{"compound": "lead oxide Pb₆O", "space_group": "P3̄1c, no. 163", "method": "GGA-PBEsol", "lattice parameter a [Å]": 6.066, "unit cell dimension c [Å]": 11.62, "D_calc [g/cm3]": 11.29, "average nearest-neighbor distance [Å]": 2.534, "d_min(O–first shell) [Å]": 2.534, "largest O–ligand distance in the first coordination shell [Å]": 2.534}
{"compound": "barium zirconium tin oxide Ba₂ZrSnO₆", "space_group": "P4/mmm, no. 123", "system": "uniaxial strain ∥ [100]: +1%", "method": "GGA-PBEsol", "remark": "doubtful", "m_h* (harmonic average over directions) [m_0]": 1.315}
{"compound": "4H-ZnS", "space_group": "P63mc", "system": "started as P63mc (form 1)", "method": "GGA-PBE", "lattice parameter a [Å]": 3.848, "unit cell dimension c [Å]": 12.60, "D_calc [g/cm3]": 4.006, "average nearest-neighbor distance [Å]": 2.358, "smallest separation between any zinc atom and another atom [Å]": 2.357, "measured": "a = 3.82, c = 12.48 Å (4H); ZnS (hexagonal, P63mc): density = 4.09 g/cm³"}
{"compound": "Mg₄HfSnSi₂N₈", "space_group": "P1, no. 1", "system": "constrained to the Mg₄SnGeSi₂N₈ lattice", "method": "GGA-PBEsol", "average nearest-neighbor distance [Å]": 1.847, "average of the 4 shortest interatomic distances from the Hf site [Å]": 2.022}
{"compound": "LaYAlGaO6", "space_group": "R3", "system": "+3% biaxial strain in the (0001) plane", "method": "SevenNet-0+D3(BJ) (machine-learned potential)", "cell volume per atom [Å^3/atom]": 11.6}
{"compound": "Janus SnSSe", "space_group": "P3m1, no. 156", "method": "HSE", "theoretical band gap [eV]": 1.37, "measured": "SnSSe (alloy, P-3m1): band gap = 1.59 eV (nanostructure, diffuse reflectance)"}
{"compound": "hexagonal YFeO₃", "space_group": "P6₃/mmc, no. 194", "system": "(0001) plane strained biaxially by +3%", "method": "GGA-PBEsol", "remark": "not the ground state", "cell volume per atom [Å^3/atom]": 12.4, "measured": "unstrained YFeO3 (Pnma): volume = 11.19 Å³/atom (diffraction)"}
{"compound": "ReFePtNi", "space_group": "Pmmm", "method": "GGA-PBE", "remark": "not the ground state", "cell volume per atom [Å^3/atom]": 13.1}